Al₂Ni₃Co₃Nb₄ (space group Pm) | r2SCAN+rVV10 | volume: 13 Å³ per atom
B1 SrS | rev-vdW-DF2 | volume: 28 Å³ per atom [expt.: volume = 27.27 Å³/atom (diffraction)]
TiHf2TaSe8 (space group P2/m) | r2SCAN+D3(BJ)+SOC | volume: 24 Å³ per atom
Li₂MgSiSe₂S₂ (space group C2) | DFT (PBEsol) | volume: 21 Å³ per atom
Ru₂ScAs₂ (space group Fmmm) | SevenNet-0 (machine-learned potential) | volume: 17 Å³ per atom
GaAl₃Sb₄O₁₆ (space group C2) | SevenNet-l3i5 (machine-learned potential) | volume: 11 Å³ per atom
Sr₂CsSbO₅ (space group Immm) | DFT (PBEsol) | volume: 16 Å³ per atom
Ni₄TiZr (space group Cmmm) | EAM (force field) (remark: doubtful: it relaxed to a cell whose proportions differ from the given one's by over 8%) | volume: 13 Å³ per atom